Simulation summary

r²SCAN predicts that RbSbTe$_2$ [R-3m] has a r2SCAN electronic dielectric constant of 11.42.
r²SCAN gives CaAu2F12 [P-4m2] a r2SCAN electronic dielectric constant of 2.55.
r²SCAN predicts that antifluorite K$_2$Te has a r2SCAN electronic dielectric constant of 3.23.
r²SCAN predicts that fergusonite LaNbO4 [C2/c] has a r2SCAN electronic dielectric constant of 4.41.
r²SCAN predicts that V$_3$Sc$_2$Na$_3$O$_{12}$ garnet has a r2SCAN electronic dielectric constant of 3.78.
r²SCAN predicts that Lu$_2$NbO$_6$H [Pc] has a r2SCAN electronic dielectric constant of 4.31.
r²SCAN gives Ta$_3$Cs$_2$I$_6$Cl$_3$ [R-3] a r2SCAN electronic dielectric constant of 3.91.
r²SCAN gives HfClF$_3$ [I4mm] a r2SCAN electronic dielectric constant of 2.44.
r²SCAN predicts that CuAgB$_2$S$_4$ [I-4] has a r2SCAN electronic dielectric constant of 7.52.
r²SCAN predicts that AuLiF$_4$ [C2/m] has a r2SCAN electronic dielectric constant of 2.56.
r²SCAN predicts that NbSeBr [R3m] has a r2SCAN electronic dielectric constant of 10.71.
r²SCAN predicts that alpha-V$_2$O$_5$ [Pmmn] has a r2SCAN electronic dielectric constant of 5.26. Measurements on V2O5 (Pmmn) find an electronic permittivity of 4.
r²SCAN gives Ti$_2$BiNaO$_6$ [R3] a r2SCAN electronic dielectric constant of 5.92.
r²SCAN gives GaLiSiO$_4$ [R3] a r2SCAN electronic dielectric constant of 2.68.
r²SCAN predicts that SnIn$_2$Br$_6$ [R3] has a r2SCAN electronic dielectric constant of 4.48.
r²SCAN predicts that SrPa2O6 [P-3m1] has a r2SCAN electronic dielectric constant of 4.77.
r²SCAN predicts that Tl$_3$SbS$_3$ [R3m] has a r2SCAN electronic dielectric constant of 9.05.
r²SCAN gives LiNaCO$_3$ [P1] a r2SCAN electronic dielectric constant of 2.27.
r²SCAN gives In$_2$ZnBr$_4$ [P4$_2$/mcm] a r2SCAN electronic dielectric constant of 4.76.
r²SCAN predicts that Cl3RbSr [P4/mmm] has a r2SCAN electronic dielectric constant of 2.55.
r²SCAN gives BaHg(CO3)2 [P21/c] a r2SCAN electronic dielectric constant of 2.82.
r²SCAN predicts that zavaritskite (BiOF) has a r2SCAN electronic dielectric constant of 4.59.
r²SCAN predicts that BaLiPO$_4$ [I-4] has a r2SCAN electronic dielectric constant of 2.66.
r²SCAN predicts that CuAcSrH$_6$ [Cm] has a r2SCAN electronic dielectric constant of 7.55.
r²SCAN gives KSbF$_6$ [Ccce] a r2SCAN electronic dielectric constant of 1.89.
r²SCAN gives GaLiS$_2$ [I-42d] a r2SCAN electronic dielectric constant of 4.64.
r²SCAN gives quartz-type BPO4 [P3121] a r2SCAN electronic dielectric constant of 2.66. In the lab, BPO4 (tetragonal I-4) shows an electronic permittivity of 2.7 (single crystal, in the basal plane, 300 K, FTIR reflectivity).
r²SCAN gives Pa$_2$CaAs$_4$ [I-42d] a r2SCAN electronic dielectric constant of 25.24.
r²SCAN gives BiAg$_2$O$_3$ [Pnn2] a r2SCAN electronic dielectric constant of 8.46.
r²SCAN gives PbCs$_2$F$_6$ [Fm-3m] a r2SCAN electronic dielectric constant of 2.13.
r²SCAN gives cubic CsSnCl3 [Pm-3m] a r2SCAN electronic dielectric constant of 5.19.
r²SCAN gives TaCsB$_2$O$_6$ [Pmn2$_1$] a r2SCAN electronic dielectric constant of 3.21.